{"formula": "Al4Zn3PdCa2", "sg": "P-4m2, tetragonal", "case": "neutral Ca vacancy, supercell of 30 atoms", "xc": "r2SCAN+SOC", "remark": "doubtful", "density of electronic states g(E) within roughly 0.4 eV on either side of the Fermi level [states/eV per atom]": 0.460}
{"formula": "Co3La3Sb", "sg": "P6_3/m, hexagonal", "case": "substitutional Ge on the Sb site, 1 of 4 replaced", "xc": "GGA-PBEsol", "density of electronic states g(E) within roughly 0.4 eV on either side of the Fermi level [states/eV per atom]": 1.243, "near-EF spin polarization [%]": -40.30, "total spin magnetic moment of the cell [μ_B]": 8.343, "largest local spin magnetic moment μ_spin [μ_B]": 1.027}
{"formula": "AlPt2CaSi", "sg": "P4/nmm, tetragonal", "case": "neutral Pt vacancy (4-fold site), supercell of 30 atoms", "xc": "r2SCAN+SOC", "density of electronic states g(E) within roughly 0.4 eV on either side of the Fermi level [states/eV per atom]": 0.469}
{"formula": "BiInO2", "sg": "R-3m, rhombohedral", "xc": "SCAN", "remark": "doubtful", "density of electronic states g(E) within roughly 0.4 eV on either side of the Fermi level [states/eV per atom]": 0.184}
{"formula": "SrPdAg4", "sg": "F-43m", "case": "Y substituting for Sr, 1 in 4", "xc": "r2SCAN meta-GGA", "remark": "doubtful: the average over energy may be far from the value at the Fermi level itself, and can even change the other way", "density of electronic states g(E) within roughly 0.4 eV on either side of the Fermi level [states/eV per atom]": 0.318}
{"formula": "Ti8C4NO3", "sg": "R-3m, rhombohedral", "case": "neutral Ti vacancy (next to 3 C, 1 N and 2 O), supercell of 32 atoms", "xc": "r2SCAN+D3(BJ)", "density of electronic states g(E) within roughly 0.4 eV on either side of the Fermi level [states/eV per atom]": 0.333}
{"formula": "B2 InPd", "case": "substitutional Ta on the In site, 1 of 16 replaced", "xc": "GGA-PBEsol", "density of electronic states g(E) within roughly 0.4 eV on either side of the Fermi level [states/eV per atom]": 0.432}
{"formula": "CoMnGe", "sg": "P6_3/mmc, hexagonal", "experiment": "ordered moment = 2.4 μB (hexagonal Ni2In-type, for Mn, NMR)", "xc": "DFT-LDA", "density of electronic states g(E) within roughly 0.4 eV on either side of the Fermi level [states/eV per atom]": 0.870, "near-EF spin polarization [%]": -14.80, "largest local spin magnetic moment μ_spin [μ_B]": 2.228}
{"formula": "BaMgAl3", "sg": "I-4m2", "case": "In substituting for Mg, 1 in 9", "xc": "r2SCAN meta-GGA", "density of electronic states g(E) within roughly 0.4 eV on either side of the Fermi level [states/eV per atom]": 0.316}
{"formula": "GaCuTa4", "sg": "I422, tetragonal", "case": "substitutional Ni on the Cu site, 1 of 4 replaced", "xc": "r2SCAN meta-GGA", "density of electronic states g(E) within roughly 0.4 eV on either side of the Fermi level [states/eV per atom]": 0.691}
{"formula": "MoW2ZrS8", "sg": "Cm, monoclinic", "xc": "rVV10", "remark": "doubtful: it relaxed to a cell whose proportions differ from the given one's by over 8%", "density of electronic states g(E) within roughly 0.4 eV on either side of the Fermi level [states/eV per atom]": 0.317}
{"formula": "BiZr6Sb", "sg": "Pm-3, cubic", "case": "substitutional Al on the Sb site, 1 of 8 replaced", "xc": "HSE06 hybrid DFT", "remark": "doubtful: the cells may differ in a second way, such as a distortion that only some of them made, so their differences needn't come from the stated change", "density of electronic states g(E) within roughly 0.4 eV on either side of the Fermi level [states/eV per atom]": 0.953}
{"formula": "YCuBC", "sg": "P4/nmm", "case": "Ni substituting for Cu, 1 in 8", "xc": "r2SCAN meta-GGA", "density of electronic states g(E) within roughly 0.4 eV on either side of the Fermi level [states/eV per atom]": 0.285}
{"formula": "Ir3V", "sg": "Pm-3m, cubic", "case": "substitutional Pt on the Ir site, 1 of 24 replaced", "xc": "HSE06 hybrid DFT", "density of electronic states g(E) within roughly 0.4 eV on either side of the Fermi level [states/eV per atom]": 0.366}
{"formula": "Y3O", "sg": "P6_322, hexagonal", "case": "neutral Y vacancy, supercell of 24 atoms", "xc": "r2SCAN+SOC", "density of electronic states g(E) within roughly 0.4 eV on either side of the Fermi level [states/eV per atom]": 1.084}
{"formula": "HfSc2Mg", "sg": "R-3m, rhombohedral", "case": "neutral antisite Sc on the Hf sublattice, supercell of 36 atoms", "xc": "GGA-PBEsol", "remark": "doubtful: it relaxed to a cell whose proportions differ from the given one's by over 8%", "density of electronic states g(E) within roughly 0.4 eV on either side of the Fermi level [states/eV per atom]": 1.215}